orthorhombic BaGa4Se7 [Pmn21] was studied in HSE06, where its calculated direct band gap equals 2.70 eV and its calculated band gap including spin-orbit coupling equals 2.63 eV. In experiments on BaGa4Se7 (Pc), the band gap is 2.91 eV (80 K).
tetragonal NiZnSb [P4/nmm] was studied in r²SCAN, where its formation energy per atom equals -0.19 eV/atom.